Relaxed structures from a DFT study of Pd on Ge's site in GeO2 (P3121)

They can include metastable forms and reference structures, such as a clean host or a free molecule. Learned potentials proposed many of the starting structures, and made any amorphous part.

A periodic cell (Ge23O48Pd, charge +2), relaxed in HSE06 with forces of up to 0.36 eV/Å left:
72
Lattice="-4.9875 -8.6387 0 -9.9751 0 0 0 0 -11.3487" pbc="T T T"
Ge -8.689 -6.263 -11.34
Ge -1.162 -1.988 -11.286
Ge -6.185 -1.786 -11.324
O -6.71 -0.126 -10.98
O -9.325 -4.731 -10.835
O -4.175 -4.488 -10.834
O -1.76 -0.426 -10.826
O -8.735 -7.291 -9.94
O -11.283 -3.041 -9.896
O -6.274 -2.825 -9.929
Pd -12.55 -8.077 -9.488
Ge -5.247 -4.163 -9.487
Ge -7.69 -8.582 -9.439
Ge -10.294 -4.39 -9.438
O -8.772 -1.788 -9.051
O -9.047 -0.51 -9.139
O -6.182 -5.558 -9.039
O -11.234 -5.794 -8.935
O -3.728 -1.231 -8.904
O -6.626 -8.14 -8.129
O -4.256 -3.839 -8.104
O -9.297 -4.101 -8.016
O -11.532 -8.286 -7.949
Ge -6.02 -6.591 -7.636
Ge -3.605 -2.325 -7.564
Ge -10.922 -6.69 -7.447
Ge -8.619 -2.637 -7.393
O -4.323 -6.767 -7.215
O -9.279 -6.907 -6.998
O -1.979 -2.625 -7.037
O -6.971 -2.782 -6.92
O -6.795 -5.995 -6.189
O -9.476 -1.703 -6.233
O -4.473 -1.699 -6.188
O -11.839 -6.038 -6.13
Ge -13.512 -6.276 -5.724
Ge -1.135 -1.967 -5.671
Ge -8.428 -6.232 -5.63
Ge -6.079 -1.99 -5.627
O -9.051 -4.674 -5.161
O -6.752 -0.468 -5.156
O -1.742 -0.424 -5.173
O -4.109 -4.749 -5.078
O -13.782 -7.389 -4.414
O -8.65 -7.295 -4.264
O -11.18 -3.028 -4.3
O -6.099 -2.987 -4.182
Ge -5.221 -4.413 -3.808
Ge -10.121 -4.317 -3.822
Ge -7.775 -0.029 -3.815
Ge -2.726 -0.04 -3.804
O -11.13 -5.669 -3.419
O -6.315 -5.64 -3.306
O -3.737 -1.387 -3.309
O -8.781 -1.332 -3.273
O -6.762 -8.296 -2.385
O -11.816 -8.181 -2.435
O -9.207 -3.93 -2.391
O -4.206 -4.01 -2.252
Ge -11.124 -6.657 -1.992
Ge -6.256 -6.713 -1.918
Ge -8.648 -2.368 -1.876
Ge -3.641 -2.272 -1.835
O -4.584 -6.721 -1.401
O -9.576 -6.984 -1.303
O -2.073 -2.695 -1.263
O -7.005 -2.518 -1.318
Ge -3.747 -5.29 -0.928
O -12.073 -5.756 -0.804
O -7.08 -5.993 -0.581
O -9.529 -1.732 -0.518
O -4.54 -1.608 -0.532

A periodic cell (Ge23O48Pd, charge +1, net moment 3 μB), relaxed in HSE06 with forces of up to 0.22 eV/Å left:
72
Lattice="-4.9875 -8.6387 0 -9.9751 0 0 0 0 -11.3487" pbc="T T T"
Ge -6.069 -1.889 -11.344
O -9.273 -4.784 -10.85
O -4.265 -4.707 -10.819
O -1.74 -0.464 -10.838
O -6.486 -0.238 -10.831
O -14.01 -7.543 -10.377
O -11.308 -3.099 -9.988
O -6.286 -2.937 -9.966
O -8.687 -7.33 -9.948
Ge -10.272 -4.394 -9.49
Ge -5.271 -4.265 -9.461
Ge -2.678 -0.004 -9.453
Pd -12.586 -8.278 -9.431
O -11.203 -5.757 -8.894
O -6.273 -5.585 -8.945
O -3.728 -1.275 -8.918
O -8.857 -1.129 -8.771
O -9.222 -3.891 -8.172
O -6.623 -8.225 -8.114
O -4.263 -3.879 -8.1
O -11.527 -8.335 -7.887
Ge -6.041 -6.673 -7.601
Ge -3.616 -2.36 -7.567
Ge -8.615 -2.445 -7.473
Ge -10.929 -6.717 -7.446
O -4.343 -6.856 -7.194
O -9.268 -6.841 -7.028
O -6.968 -2.633 -7.036
O -1.985 -2.647 -7.037
O -6.803 -6.065 -6.155
O -9.489 -1.712 -6.183
O -4.478 -1.689 -6.21
O -11.861 -6.074 -6.133
Ge -13.541 -6.283 -5.718
Ge -1.162 -1.986 -5.655
Ge -6.1 -1.949 -5.665
Ge -8.445 -6.235 -5.609
O -4.185 -4.755 -5.171
O -1.783 -0.449 -5.167
O -9.112 -4.7 -5.137
O -6.755 -0.437 -5.135
O -13.785 -7.389 -4.4
O -8.713 -7.323 -4.284
O -11.207 -3.058 -4.295
O -6.224 -3.03 -4.318
Ge -5.219 -4.353 -3.825
Ge -10.144 -4.329 -3.769
Ge -7.77 -0.01 -3.783
Ge -2.758 -0.039 -3.785
O -6.343 -5.599 -3.355
O -11.17 -5.638 -3.273
O -3.785 -1.34 -3.28
O -8.794 -1.298 -3.227
O -11.793 -8.201 -2.403
O -6.752 -8.248 -2.424
O -9.171 -3.917 -2.387
O -4.267 -3.943 -2.417
Ge -6.2 -6.667 -1.989
Ge -11.117 -6.689 -1.89
Ge -8.611 -2.361 -1.857
Ge -3.625 -2.41 -1.914
O -4.513 -6.78 -1.592
O -1.978 -2.64 -1.406
O -6.954 -2.496 -1.355
O -9.504 -6.998 -1.331
O -6.991 -6.041 -0.569
O -12.015 -6.023 -0.534
O -4.424 -1.747 -0.51
O -9.463 -1.805 -0.441
Ge -3.727 -6.194 -0.174
Ge -8.612 -6.31 -0.004
Ge -11.135 -2.013 -0.005

A periodic cell (Ge23O48Pd, charge -1, net moment 1 μB), relaxed in HSE06 with forces of up to 0.32 eV/Å left:
72
Lattice="-4.9875 -8.6387 0 -9.9751 0 0 0 0 -11.3487" pbc="T T T"
Ge -13.626 -6.344 -11.301
Ge -11.013 -2.011 -11.294
O -6.427 -0.163 -11.051
O -9.201 -4.76 -10.757
O -4.284 -4.769 -10.835
O -1.636 -0.457 -10.818
O -13.928 -7.494 -10.072
O -6.191 -2.839 -10.06
O -8.681 -7.381 -10.042
O -11.266 -3.116 -9.976
Pd -7.753 -0.405 -9.625
Ge -5.274 -4.229 -9.516
Ge -2.655 -0.006 -9.48
Ge -10.251 -4.414 -9.401
O -11.255 -5.758 -8.965
O -6.345 -5.485 -8.951
O -3.651 -1.331 -8.981
O -9.169 -1.087 -8.481
O -11.564 -8.522 -8.083
O -6.783 -8.13 -8.07
O -4.29 -3.86 -8.118
O -9.312 -3.934 -8.019
Ge -11.131 -6.916 -7.649
Ge -6.176 -6.579 -7.599
Ge -3.636 -2.348 -7.578
Ge -8.768 -2.376 -7.423
O -9.472 -6.934 -7.081
O -4.544 -6.83 -7.089
O -7.08 -2.644 -7.038
O -2.032 -2.621 -6.96
O -11.961 -6.186 -6.272
O -4.541 -1.657 -6.261
O -7.037 -5.96 -6.209
O -9.495 -1.969 -5.886
Ge -13.598 -6.28 -5.733
Ge -8.68 -6.238 -5.708
Ge -6.174 -1.933 -5.737
Ge -1.211 -2.002 -5.554
O -4.168 -4.713 -5.2
O -6.818 -0.431 -5.16
O -9.335 -4.737 -5.131
O -1.752 -0.405 -5.144
O -13.786 -7.331 -4.348
O -8.77 -7.303 -4.324
O -6.189 -2.982 -4.34
O -11.369 -3.052 -4.172
Ge -12.761 -8.613 -3.78
Ge -7.726 -8.573 -3.789
Ge -5.156 -4.278 -3.833
Ge -10.242 -4.305 -3.708
O -6.215 -5.548 -3.3
O -3.693 -1.287 -3.274
O -11.254 -5.598 -3.174
O -8.798 -1.226 -3.143
O -11.707 -8.201 -2.462
O -4.119 -3.898 -2.484
O -6.741 -8.141 -2.426
O -9.151 -3.87 -2.414
Ge -6.084 -6.611 -1.927
Ge -3.452 -2.392 -1.949
Ge -11.135 -6.696 -1.821
Ge -8.516 -2.353 -1.845
O -9.463 -6.88 -1.385
O -4.443 -6.843 -1.448
O -1.807 -2.587 -1.408
O -6.84 -2.525 -1.432
O -6.966 -5.973 -0.565
O -11.991 -6.015 -0.478
O -4.27 -1.778 -0.549
O -9.324 -1.831 -0.373
Ge -5.949 -1.769 -0.108
Ge -8.589 -6.266 -0.013

A periodic cell (Ge23O48Pd, charge -1, atomic moments summing to 0.9 μB), relaxed in r2SCAN with forces of up to 0.26 eV/Å left:
72
Lattice="-4.9875 -8.6387 0 -9.9751 0 0 0 0 -11.3487" pbc="T T T"
Ge -13.596 -6.324 -11.272
Ge -10.97 -1.989 -11.263
O -6.404 -0.115 -11.063
O -4.274 -4.715 -10.86
O -9.221 -4.716 -10.786
O -1.614 -0.404 -10.834
O -13.904 -7.441 -9.981
O -8.722 -7.354 -10.007
O -6.229 -2.81 -10.045
O -11.31 -3.103 -9.939
Pd -7.79 -0.485 -9.696
Ge -5.298 -4.228 -9.516
Ge -2.677 -0.009 -9.479
Ge -10.286 -4.439 -9.395
O -11.327 -5.797 -9.005
O -6.388 -5.513 -8.981
O -3.701 -1.358 -9.017
O -9.246 -1.23 -8.616
O -11.632 -8.594 -8.088
O -4.307 -3.904 -8.081
O -6.785 -8.186 -8.034
O -9.326 -4.04 -7.968
Ge -11.169 -6.965 -7.669
Ge -6.177 -6.598 -7.595
Ge -3.637 -2.361 -7.573
Ge -8.773 -2.432 -7.444
O -9.473 -6.984 -7.124
O -4.519 -6.862 -7.101
O -7.055 -2.691 -7.075
O -1.999 -2.633 -6.98
O -11.929 -6.173 -6.252
O -7.031 -5.945 -6.189
O -4.521 -1.621 -6.238
O -9.455 -1.912 -5.891
Ge -3.62 -6.252 -5.724
Ge -8.713 -6.227 -5.732
Ge -6.188 -1.916 -5.749
Ge -1.197 -1.956 -5.558
O -9.335 -4.681 -5.163
O -4.17 -4.648 -5.228
O -6.854 -0.383 -5.21
O -1.746 -0.331 -5.171
O -13.83 -7.287 -4.301
O -8.84 -7.279 -4.307
O -6.236 -2.945 -4.308
O -11.383 -3.002 -4.145
Ge -12.786 -8.605 -3.78
Ge -7.752 -8.552 -3.788
Ge -5.165 -4.252 -3.822
Ge -10.247 -4.287 -3.704
O -6.234 -5.553 -3.308
O -3.715 -1.311 -3.304
O -11.284 -5.608 -3.208
O -8.841 -1.24 -3.146
O -4.092 -3.934 -2.451
O -11.689 -8.247 -2.449
O -6.749 -8.167 -2.393
O -9.135 -3.91 -2.373
Ge -6.057 -6.621 -1.913
Ge -3.398 -2.4 -1.949
Ge -11.117 -6.707 -1.828
Ge -8.485 -2.364 -1.83
O -6.775 -2.544 -1.462
O -9.415 -6.907 -1.418
O -4.394 -6.889 -1.438
O -1.722 -2.59 -1.421
O -11.945 -5.97 -0.465
O -6.919 -5.942 -0.525
O -4.195 -1.749 -0.519
O -9.245 -1.796 -0.312
Ge -5.907 -1.747 -0.113
Ge -8.576 -6.246 -0.014

A periodic cell (Ge23O48Pd, charge +4, net moment 2 μB), relaxed in DD-RSH-CAM with forces of up to 0.31 eV/Å left:
72
Lattice="-4.9875 -8.6387 0 -9.9751 0 0 0 0 -11.3487" pbc="T T T"
Ge -11.077 -2.022 -11.266
O -6.256 -0.421 -11.273
O -4.207 -4.566 -10.877
O -9.311 -4.811 -10.771
O -1.802 -0.537 -10.76
O -8.9 -7.462 -10.067
O -6.235 -2.943 -10.079
O -11.183 -3.043 -9.884
O -13.325 -8.353 -9.603
Ge -7.757 -8.618 -9.464
Ge -5.244 -4.268 -9.526
Ge -10.236 -4.38 -9.404
Pd -6.089 -0.038 -9.435
O -9.052 -0.463 -9.057
O -6.18 -5.605 -9.035
O -11.213 -5.717 -8.858
O -3.973 -1.103 -8.866
O -4.328 -3.789 -8.168
O -6.8 -8.101 -8.142
O -9.205 -4.08 -8.047
O -11.328 -8.237 -7.613
Ge -6.094 -6.616 -7.644
Ge -3.783 -2.285 -7.577
Ge -11.046 -6.448 -7.328
O -4.477 -6.828 -7.106
O -2.154 -2.462 -7.096
O -9.442 -6.785 -6.893
Ge -8.717 -3.293 -6.632
O -7.069 -2.932 -6.606
O -6.914 -5.955 -6.263
O -9.615 -1.931 -6.172
O -4.649 -1.664 -6.24
O -12.061 -5.902 -6.113
Ge -3.718 -6.258 -5.671
Ge -1.3 -1.927 -5.714
Ge -8.448 -6.265 -5.612
Ge -6.135 -1.995 -5.475
O -9.094 -4.573 -5.287
O -1.762 -0.38 -5.168
O -4.304 -4.759 -5.072
O -6.873 -0.513 -5.082
O -13.821 -7.346 -4.359
O -11.366 -3.079 -4.417
O -8.605 -7.243 -4.234
O -6.01 -2.905 -4.015
Ge -10.25 -4.238 -3.87
Ge -12.837 -8.626 -3.774
Ge -7.678 -8.633 -3.781
Ge -5.247 -4.388 -3.712
O -11.001 -5.725 -3.558
O -3.61 -1.393 -3.337
O -6.353 -5.56 -3.18
O -8.847 -1.258 -3.194
O -11.844 -8.116 -2.472
O -9.3 -3.855 -2.518
O -6.756 -8.243 -2.393
O -4.087 -4.069 -2.293
Ge -11.1 -6.631 -2.092
Ge -3.442 -2.379 -1.966
Ge -6.268 -6.696 -1.871
Ge -8.714 -2.364 -1.897
O -7.075 -2.717 -1.474
O -9.598 -6.939 -1.351
O -4.608 -6.712 -1.41
O -1.902 -2.668 -1.318
O -12.037 -5.697 -0.962
Ge -3.714 -5.353 -0.94
O -4.436 -1.888 -0.674
O -7.111 -6.111 -0.504
O -9.457 -1.811 -0.448
Ge -6.048 -2.208 -0.256
Ge -8.736 -6.306 -0.014

A periodic cell (Ge23O48Pd, charge +2), relaxed in DD-RSH-CAM with forces of up to 0.69 eV/Å left:
72
Lattice="-4.9875 -8.6387 0 -9.9751 0 0 0 0 -11.3487" pbc="T T T"
Ge -8.707 -6.296 -11.342
Ge -1.192 -2.028 -11.266
Ge -6.22 -1.788 -11.298
O -4.228 -4.498 -10.869
O -6.724 -0.154 -10.914
O -9.317 -4.791 -10.797
O -1.761 -0.493 -10.771
O -8.689 -7.319 -9.967
O -11.265 -3.107 -9.92
O -6.231 -2.823 -9.931
Pd -12.522 -7.974 -9.488
Ge -5.226 -4.147 -9.496
Ge -7.665 -8.578 -9.425
Ge -10.276 -4.414 -9.432
O -8.943 -0.451 -9.085
O -6.14 -5.512 -9.007
O -8.73 -1.746 -9.043
O -11.181 -5.824 -8.919
O -3.686 -1.187 -8.842
O -6.605 -8.078 -8.165
O -4.214 -3.798 -8.164
O -11.514 -8.269 -7.985
O -9.314 -4.053 -8.036
Ge -6.012 -6.561 -7.641
Ge -3.606 -2.315 -7.559
Ge -10.912 -6.704 -7.432
Ge -8.624 -2.603 -7.44
O -4.344 -6.715 -7.194
O -9.298 -6.89 -6.959
O -2.013 -2.614 -7.007
O -7.017 -2.757 -6.899
O -9.503 -1.742 -6.268
O -11.868 -6.071 -6.166
O -6.814 -6.016 -6.218
O -4.516 -1.752 -6.216
Ge -13.513 -6.29 -5.721
Ge -11.101 -2.002 -5.677
Ge -8.41 -6.251 -5.625
Ge -6.097 -2.011 -5.633
O -9.02 -4.722 -5.133
O -6.742 -0.519 -5.112
O -1.734 -0.498 -5.141
O -4.095 -4.808 -5.025
O -13.747 -7.436 -4.468
O -8.581 -7.327 -4.293
O -11.127 -3.078 -4.346
O -6.053 -3.006 -4.214
Ge -5.204 -4.41 -3.8
Ge -10.081 -4.332 -3.83
Ge -2.693 -0.059 -3.802
Ge -7.765 -0.038 -3.815
O -11.052 -5.682 -3.421
O -6.297 -5.604 -3.291
O -3.691 -1.373 -3.27
O -8.747 -1.318 -3.241
O -11.857 -8.123 -2.456
O -6.736 -8.256 -2.427
O -9.211 -3.889 -2.416
O -4.224 -3.98 -2.26
Ge -11.147 -6.636 -2.003
Ge -6.269 -6.69 -1.943
Ge -8.678 -2.354 -1.867
Ge -3.679 -2.262 -1.822
O -4.625 -6.645 -1.421
O -7.08 -2.487 -1.251
O -9.66 -6.977 -1.248
O -2.161 -2.69 -1.193
Ge -3.773 -5.247 -0.961
O -12.121 -5.722 -0.88
O -7.142 -6.04 -0.633
O -9.607 -1.769 -0.552
O -4.628 -1.611 -0.581

A periodic cell (Ge23O48Pd, charge +2), relaxed in DD-RSH-CAM with forces of up to 0.18 eV/Å left:
72
Lattice="-4.9875 -8.6387 0 -9.9751 0 0 0 0 -11.3487" pbc="T T T"
Ge -11.111 -2.005 -11.287
O -6.697 -0.176 -11.08
O -9.327 -4.809 -10.83
O -4.177 -4.607 -10.827
O -1.739 -0.485 -10.781
O -8.703 -7.335 -9.985
O -6.231 -2.85 -10.02
O -11.185 -3.045 -9.908
Pd -12.579 -7.815 -9.683
Ge -10.247 -4.399 -9.457
Ge -5.234 -4.147 -9.53
Ge -7.663 -8.582 -9.44
O -6.169 -5.491 -9.005
O -11.192 -5.76 -8.902
O -8.565 -1.675 -8.94
O -3.69 -1.175 -8.836
O -9.007 -0.489 -8.808
O -6.628 -8.059 -8.171
O -4.234 -3.788 -8.185
O -9.285 -4.101 -8.047
O -11.661 -8.142 -7.865
Ge -6.043 -6.54 -7.644
Ge -3.619 -2.317 -7.564
Ge -10.944 -6.554 -7.382
Ge -8.609 -2.674 -7.398
O -4.386 -6.689 -7.163
O -2.029 -2.63 -7.006
O -9.346 -6.861 -6.947
O -6.998 -2.819 -6.874
O -6.847 -6.005 -6.217
O -9.505 -1.821 -6.241
O -4.526 -1.745 -6.219
O -11.926 -5.994 -6.123
Ge -13.577 -6.252 -5.692
Ge -11.118 -2.025 -5.671
Ge -8.43 -6.252 -5.612
Ge -6.1 -2.018 -5.626
O -6.815 -0.53 -5.184
O -1.721 -0.502 -5.151
O -9.067 -4.733 -5.123
O -4.151 -4.77 -5.008
O -13.766 -7.412 -4.447
O -8.6 -7.356 -4.307
O -11.167 -3.088 -4.329
O -6.064 -2.966 -4.176
Ge -5.229 -4.378 -3.754
Ge -10.11 -4.328 -3.802
Ge -2.691 -0.075 -3.813
Ge -7.783 -0.041 -3.844
O -11.082 -5.669 -3.38
O -6.324 -5.583 -3.274
O -3.66 -1.407 -3.278
O -8.77 -1.303 -3.243
O -11.792 -8.165 -2.535
O -6.75 -8.254 -2.434
O -9.204 -3.88 -2.419
O -4.186 -4.009 -2.246
Ge -11.133 -6.687 -2.001
Ge -6.273 -6.694 -1.946
Ge -8.63 -2.353 -1.882
Ge -3.613 -2.29 -1.826
O -4.62 -6.676 -1.458
O -9.608 -6.977 -1.3
O -7.017 -2.53 -1.338
O -2.074 -2.697 -1.222
Ge -3.761 -5.297 -0.957
O -12.121 -5.821 -0.847
O -7.115 -6.056 -0.61
O -4.546 -1.701 -0.557
O -9.532 -1.772 -0.536
Ge -8.697 -6.313 -0.01
Ge -6.196 -1.767 -0.024

A periodic cell (Ge23O48Pd, charge +1, net moment 3 μB), relaxed in DD-RSH-CAM with forces of up to 0.12 eV/Å left:
72
Lattice="-4.9875 -8.6387 0 -9.9751 0 0 0 0 -11.3487" pbc="T T T"
O -6.485 -0.26 -10.944
O -9.226 -4.808 -10.792
O -1.701 -0.507 -10.793
O -4.241 -4.869 -10.732
O -13.927 -7.709 -10.507
O -8.659 -7.375 -10.022
O -11.25 -3.121 -10.03
O -6.162 -2.938 -10.039
Ge -10.228 -4.376 -9.471
Ge -5.24 -4.269 -9.455
Ge -2.662 0.001 -9.464
Pd -12.501 -8.605 -9.446
O -11.143 -5.711 -8.884
O -6.26 -5.523 -8.891
O -3.672 -1.263 -8.905
O -8.915 -0.942 -8.449
O -9.22 -3.776 -8.2
O -6.677 -8.136 -8.139
O -4.235 -3.832 -8.139
O -11.435 -8.392 -7.963
Ge -6.117 -6.622 -7.569
Ge -3.613 -2.34 -7.576
Ge -10.99 -6.754 -7.514
Ge -8.675 -2.408 -7.371
O -4.473 -6.845 -7.107
O -9.372 -6.847 -6.995
O -7.029 -2.578 -7.004
O -2.015 -2.593 -6.998
O -11.95 -6.139 -6.234
O -6.937 -6.031 -6.178
O -4.508 -1.726 -6.243
O -9.539 -1.822 -6.037
Ge -13.578 -6.304 -5.717
Ge -6.103 -1.95 -5.678
Ge -8.546 -6.233 -5.62
Ge -1.22 -2.001 -5.597
O -4.197 -4.798 -5.152
O -9.206 -4.73 -5.116
O -6.748 -0.47 -5.12
O -1.795 -0.464 -5.13
O -13.724 -7.391 -4.397
O -6.178 -3.038 -4.358
O -8.712 -7.32 -4.302
O -11.271 -3.08 -4.27
Ge -10.181 -4.305 -3.754
Ge -5.195 -4.335 -3.831
Ge -7.731 -0.001 -3.789
Ge -2.762 -0.001 -3.79
O -6.291 -5.555 -3.317
O -3.726 -1.317 -3.276
O -11.164 -5.602 -3.227
O -8.736 -1.251 -3.186
O -11.737 -8.169 -2.458
O -6.78 -8.175 -2.452
O -4.231 -3.901 -2.465
O -9.191 -3.844 -2.428
Ge -6.209 -6.635 -1.991
Ge -3.573 -2.401 -1.955
Ge -11.094 -6.686 -1.904
Ge -8.6 -2.337 -1.863
O -4.55 -6.804 -1.562
O -1.967 -2.616 -1.392
O -9.501 -6.918 -1.333
O -6.974 -2.502 -1.339
O -12.021 -6.068 -0.574
O -7.004 -6.048 -0.585
O -4.404 -1.779 -0.584
O -9.474 -1.798 -0.477
Ge -3.696 -6.238 -0.215
Ge -6.018 -1.894 -0.056
Ge -8.602 -6.3 -0.005
Ge -11.115 -2.024 -0.007

A periodic cell (Ge23O48Pd, charge -1, net moment 1 μB), relaxed in DD-RSH-CAM:
72
Lattice="-4.9875 -8.6387 0 -9.9751 0 0 0 0 -11.3487" pbc="T T T"
Ge -13.628 -6.358 -11.291
Ge -10.999 -2.03 -11.285
O -6.43 -0.227 -11.033
O -4.281 -4.816 -10.794
O -1.619 -0.51 -10.774
O -9.207 -4.819 -10.724
O -13.834 -7.496 -10.065
O -8.632 -7.415 -10.082
O -6.148 -2.872 -10.097
O -11.218 -3.151 -10.006
Pd -7.747 -0.448 -9.633
Ge -5.253 -4.233 -9.511
Ge -2.633 -0.011 -9.48
Ge -10.237 -4.429 -9.395
O -11.231 -5.744 -8.94
O -6.309 -5.457 -8.919
O -3.611 -1.308 -8.948
O -9.142 -1.149 -8.534
O -11.598 -8.491 -8.116
O -6.78 -8.083 -8.107
O -4.294 -3.806 -8.142
O -9.321 -3.919 -8.034
Ge -11.167 -6.917 -7.662
Ge -6.2 -6.559 -7.597
Ge -3.656 -2.324 -7.573
Ge -8.786 -2.385 -7.431
O -9.544 -6.927 -7.054
O -4.61 -6.805 -7.033
O -7.126 -2.629 -7.005
O -2.094 -2.591 -6.915
O -12.022 -6.224 -6.313
O -7.106 -5.979 -6.252
O -4.601 -1.67 -6.298
O -9.542 -1.969 -5.941
Ge -8.715 -6.256 -5.72
Ge -3.643 -6.298 -5.724
Ge -6.195 -1.952 -5.735
Ge -1.223 -2.007 -5.551
O -4.161 -4.757 -5.165
O -9.332 -4.779 -5.104
O -6.839 -0.487 -5.13
O -1.739 -0.436 -5.109
O -13.746 -7.347 -4.359
O -8.743 -7.332 -4.37
O -6.138 -3.003 -4.37
O -11.322 -3.057 -4.192
Ge -12.741 -8.607 -3.776
Ge -7.704 -8.557 -3.796
Ge -5.12 -4.265 -3.826
Ge -10.217 -4.29 -3.715
O -6.154 -5.503 -3.251
O -3.63 -1.256 -3.242
O -11.207 -5.555 -3.143
O -8.758 -1.185 -3.103
O -11.694 -8.141 -2.5
O -6.746 -8.066 -2.465
O -4.089 -3.838 -2.517
O -9.148 -3.809 -2.449
Ge -6.091 -6.581 -1.915
Ge -3.431 -2.367 -1.948
Ge -11.14 -6.666 -1.831
Ge -8.521 -2.33 -1.843
O -9.505 -6.862 -1.351
O -4.495 -6.84 -1.387
O -1.82 -2.551 -1.38
O -6.869 -2.497 -1.415
O -7.013 -5.983 -0.591
O -4.293 -1.797 -0.583
O -12.035 -6.033 -0.521
O -9.337 -1.849 -0.386
Ge -5.938 -1.801 -0.119
Ge -8.599 -6.285 -0.013

A periodic cell (Ge23O48Pd, charge +2), relaxed in r2SCAN with forces of up to 0.46 eV/Å left:
72
Lattice="-4.9875 -8.6387 0 -9.9751 0 0 0 0 -11.3487" pbc="T T T"
Ge -8.668 -6.25 -11.334
Ge -1.179 -1.974 -11.29
Ge -6.22 -1.726 -11.295
O -6.779 -0.045 -10.963
O -9.341 -4.689 -10.883
O -4.161 -4.465 -10.83
O -1.777 -0.381 -10.844
O -8.767 -7.248 -9.885
O -11.352 -3.041 -9.884
O -6.317 -2.8 -9.894
Ge -10.34 -4.415 -9.463
Ge -5.272 -4.161 -9.484
Ge -7.711 -8.575 -9.42
Pd -12.62 -8.012 -9.406
O -6.227 -5.579 -9.056
O -8.759 -1.82 -9.11
O -9.087 -0.492 -9.096
O -11.26 -5.877 -8.981
O -3.775 -1.249 -8.924
O -6.605 -8.193 -8.091
O -4.257 -3.892 -8.075
O -9.325 -4.167 -8.016
O -11.538 -8.327 -7.891
Ge -5.986 -6.611 -7.634
Ge -3.591 -2.347 -7.563
Ge -10.874 -6.717 -7.435
Ge -8.611 -2.664 -7.441
O -4.244 -6.783 -7.271
O -1.926 -2.644 -7.08
O -9.199 -6.945 -7.011
O -6.936 -2.829 -6.971
O -9.419 -1.686 -6.238
O -4.435 -1.695 -6.156
O -11.771 -5.954 -6.128
O -6.711 -5.988 -6.144
Ge -13.467 -6.234 -5.742
Ge -11.08 -1.947 -5.687
Ge -8.38 -6.221 -5.612
Ge -6.084 -1.99 -5.647
O -9.041 -4.642 -5.185
O -6.747 -0.426 -5.205
O -1.741 -0.381 -5.207
O -4.111 -4.69 -5.126
O -13.781 -7.338 -4.401
O -11.206 -3 -4.283
O -8.675 -7.272 -4.223
O -6.165 -2.982 -4.172
Ge -5.239 -4.416 -3.817
Ge -10.139 -4.322 -3.826
Ge -2.748 -0.059 -3.805
Ge -7.78 -0.026 -3.827
O -11.183 -5.683 -3.43
O -6.349 -5.667 -3.32
O -8.818 -1.351 -3.319
O -3.814 -1.397 -3.337
O -6.761 -8.36 -2.359
O -11.799 -8.238 -2.411
O -9.21 -3.972 -2.365
O -4.236 -4.013 -2.25
Ge -11.104 -6.683 -1.981
Ge -6.244 -6.749 -1.914
Ge -8.652 -2.373 -1.882
Ge -3.686 -2.261 -1.822
O -4.535 -6.768 -1.433
O -9.514 -7.014 -1.332
O -2.079 -2.699 -1.291
O -6.981 -2.5 -1.333
Ge -3.727 -5.301 -0.928
O -12.026 -5.758 -0.755
O -7.018 -5.989 -0.534
O -9.516 -1.701 -0.501
O -4.54 -1.544 -0.482

A periodic cell (Ge23O48Pd, charge -1, atomic moments summing to 0.9 μB), relaxed in r2SCAN with forces of up to 0.45 eV/Å left:
72
Lattice="-4.9875 -8.6387 0 -9.9751 0 0 0 0 -11.3487" pbc="T T T"
Ge -13.613 -6.325 -11.293
Ge -10.999 -1.992 -11.285
O -6.42 -0.102 -11.069
O -4.283 -4.717 -10.871
O -9.208 -4.71 -10.785
O -1.635 -0.406 -10.848
O -13.967 -7.472 -10.037
O -8.725 -7.353 -10.006
O -6.232 -2.804 -10.035
O -11.308 -3.092 -9.94
Pd -7.769 -0.415 -9.652
Ge -5.298 -4.222 -9.521
Ge -2.678 -0.006 -9.481
Ge -10.276 -4.422 -9.399
O -11.3 -5.79 -8.994
O -6.384 -5.511 -8.984
O -3.696 -1.356 -9.014
O -9.214 -1.119 -8.52
O -11.575 -8.579 -8.067
O -4.296 -3.908 -8.091
O -6.784 -8.18 -8.037
O -9.314 -3.994 -7.986
Ge -11.127 -6.945 -7.649
Ge -6.163 -6.597 -7.602
Ge -3.626 -2.367 -7.578
Ge -8.762 -2.401 -7.427
O -9.432 -6.961 -7.114
O -4.498 -6.858 -7.124
O -7.044 -2.675 -7.074
O -1.985 -2.642 -6.991
O -11.914 -6.163 -6.243
O -6.996 -5.94 -6.182
O -4.5 -1.633 -6.232
O -9.452 -1.942 -5.858
Ge -13.585 -6.257 -5.734
Ge -8.675 -6.22 -5.712
Ge -6.17 -1.913 -5.745
Ge -1.2 -1.977 -5.555
O -9.338 -4.686 -5.159
O -4.173 -4.66 -5.233
O -6.827 -0.379 -5.197
O -1.757 -0.353 -5.176
O -13.828 -7.3 -4.319
O -8.816 -7.272 -4.293
O -6.238 -2.953 -4.312
O -11.402 -3.024 -4.146
Ge -12.785 -8.613 -3.781
Ge -7.752 -8.57 -3.786
Ge -5.181 -4.272 -3.834
Ge -10.259 -4.304 -3.7
O -6.256 -5.573 -3.329
O -3.737 -1.314 -3.305
O -11.294 -5.626 -3.201
O -8.84 -1.254 -3.162
O -4.12 -3.947 -2.456
O -11.709 -8.256 -2.433
O -6.742 -8.191 -2.393
O -9.146 -3.92 -2.375
Ge -3.435 -2.41 -1.952
Ge -6.068 -6.632 -1.928
Ge -11.125 -6.719 -1.815
Ge -8.498 -2.371 -1.835
O -4.393 -6.866 -1.474
O -6.791 -2.548 -1.454
O -9.419 -6.905 -1.417
O -1.758 -2.611 -1.429
O -6.92 -5.954 -0.534
O -4.222 -1.753 -0.52
O -11.948 -5.984 -0.447
O -9.279 -1.806 -0.334
Ge -5.935 -1.738 -0.105
Ge -8.578 -6.246 -0.013
